Computed values

compound & space group & case & functional & remark & calculated band gap [eV] & measured \\
\hline
FeB-type zirconium monogermanide (001) & - & 10.8 Å thick & AM05 & - & 0.00 & bulk ZrGe (Pnma): band gap 0 eV (metallic, no gap) \\
Cd3SSe2 & P-3m1 & - & RPBE & - & 0.00 & - \\
GaSe & P-6m2 & sheet, 4 layers & HSE06@PBE & - & 1.81 & GaSe (single tetralayer (Se-Ga-Ga-Se), P-6m2): optical gap 3.3 eV (monolayer, cathodoluminescence) \\
monoclinic ScTaO$_{4}$ (scandium tantalate) & Pc & - & PBEsol & - & 2.99 & - \\
hexagonal Ni$_{3}$Cr (11$\bar{2}$0) & P$\bar{6}$m2 & 7.4 Å thick & PBEsol & doubtful & 0.00 & - \\
tetragonal B$_{2}$PN & P$\bar{4}$m2 & - & HSE06@PBE & - & 1.25 & - \\
monoclinic CuTe$_{2}$I (100) & P2$_{1}$/c & 7.9 Å thick & PW91 & - & 0.00 & bulk CuTe2I (P21/c): optical gap 1.2 eV (single crystal, 298 K, spectral reflectance) \\
corundum-type gallium oxide & - & - & PBE & - & 2.66 & band gap 5.1 eV (α, corundum) \\
trigonal In$_{4}$Li$_{5}$ (0001) & P$\bar{3}$m1 & 8.8 Å thick & LDA & - & 0.00 & - \\
orthorhombic AlInY$_{3}$N$_{5}$ & Imm2 & - & PBEsol & - & 0.82 & - \\
hexagonal PdCu$_{3}$Zr$_{3}$Si$_{2}$ & P$\bar{6}$2m & - & PBE & - & 0.00 & - \\
WMo2AlN4 & Cm & (010) surface, 4.6 Å film & PBE & - & 0.00 & - \\
rhombohedral HfPbNP & R3m & - & LDA & - & 0.00 & - \\
rhombohedral ordered Ba$_{0.5}$Sr$_{0.5}$TiO$_{3}$ & R3m & - & revPBE & - & 2.48 & Ba0.5Sr0.5TiO3 (alloy, Pm-3m): band gap 3.46 eV (film, optical absorption edge) \\
BaGa2Au3 & P-3m1 & - & AM05 & - & 0.00 & - \\
trigonal Pb$_{3}$C$_{2}$Ge (11$\bar{2}$0) & P3m1 & 8.0 Å thick & r²SCAN & doubtful: the gap is so narrow that the bands may be crossed or inverted & 0.10 & - \\
rhombohedral KRbSeBr$_{3}$Cl$_{3}$ & R3m & - & r2SCAN+rVV10 & - & 2.21 & - \\
β-tellurium dioxide & - & - & revPBE+D3(BJ) & - & 2.13 & optical gap 3.7 eV (optical absorption) \\
GeScSbS4 & F222 & - & HSEsol & - & 0.31 & - \\
orthorhombic ordered Sn$_{0.5}$Si$_{0.25}$Ge$_{0.25}$O$_{2}$ & Immm & - & HSE06@PBE & - & 2.90 & - \\
cubic Co$_{2}$BeSi (110) & Fm$\bar{3}$m & 3.8 Å thick & PBEsol & - & 0.00 & - \\
trigonal SnRbCsF$_{6}$ (11$\bar{2}$0) & P3m1 & 9.3 Å thick & revPBE & - & 4.95 & - \\
trigonal Sn$_{2}$GeSeTe$_{2}$ & P3m1 & - & SCAN & - & 0.41 & - \\
Bi2O2Se & I4/mmm & (100) surface, 7.7 Å film & PBE+D3(BJ) & - & 1.40 & - \\